Simulation summary

gallium phosphide / r²SCAN / V/N 20 Å³ per atom; vs observed: volume = 20.24 Å³/atom (diffraction)
PdTe2 (space group P-3m1) / MS2 / V/N 24 Å³ per atom; vs observed: volume = 23.90 Å³/atom (113 K, diffraction)